Calculated properties

tetragonal MgScY intermetallic (space group I4mm) by BEEF-vdW -> mean Fermi velocity ⟨v_F⟩ 1.708 10⁵ m/s
tetragonal scandium niobium germanide (ScNbGe) (space group P4/nmm) by DFT-PBEsol -> atomic volume 18 Å^3/atom
fluorite-type CoSi2 (space group Fm-3m), +4.5% shear strain between [110] and [001] by HSE03 -> theoretical VBM–CBM gap 0.0 eV
Cu4MnSe4 (space group I-42m) by N12 -> atomic volume 19 Å^3/atom
orthorhombic indium gallium aluminum arsenide (In3Ga2AlAs6) (space group C222) by DFT-PBEsol -> heat of formation -0.3 eV/atom
L12 Al3Ti, +0.5% uniaxial deformation along [110] by revTPSS -> mean density of states in a window of roughly ±0.2 eV centred on E_F 0.582 states/eV per atom, mean Fermi velocity ⟨v_F⟩ 5.217 10⁵ m/s, ΔE vs. the undeformed cell 0.139 meV per atom, σ_uniaxial (tensile > 0) 0.973 GPa
rhombohedral calcium mercury oxide (Ca2HgO3) (space group R-3m) by revTPSS -> theoretical direct band gap 2.760 eV
tetragonal FeCd2Ag intermetallic (space group P4/mmm), (001) in-plane biaxial strain of +3% by DFT-HSE06 (remark: doubtful) -> atomic volume 19 Å^3/atom
tetragonal scandium phosphide (Sc2P) (space group P4/nmm) by optB86b-vdW -> atomic volume 18 Å^3/atom
monoclinic Hf2S5Se3Sn2 (space group Cm) by PBEsol0 (remark: doubtful: it includes the strain energy of another functional's geometry) -> HfSnS4–HfSnSe4 mixing energy (P3m1 endmembers as reference) -5.078 meV per atom
orthorhombic ordered Mo1.5W0.5N (space group Pmm2) by RPA@r2SCAN -> Mo2N–W2N mixing energy (Pmmn endmembers as reference) -8.680 meV per atom
trigonal zirconium platinum sulfide (Zr2PtS6) (space group P-3m1) by TASK -> CBM effective mass 0.67 m_0
Mg3Cd2ZnSe6 (space group P3m1), on the lattice of Mg3Cd2ZnS6 by DFT-r2SCAN -> theoretical VBM–CBM gap 2.0 eV
tetragonal CuEuFS (space group P4/nmm) by DFT-PBEsol -> atomic volume 16 Å^3/atom; vs expt.: volume = 16.85 Å³/atom (diffraction)
tetragonal Ca2MgNSb (space group P4/mmm) by DFT-r2SCAN (remark: without LO-TO splitting) -> highest Γ-point phonon frequency 449 cm-1
orthorhombic NbNi2 intermetallic (space group Immm), (001) in-plane biaxial strain of +3.6% by DFT-PBEsol -> lowest optical phonon frequency at Γ (imaginary shown as negative) 149.0 cm-1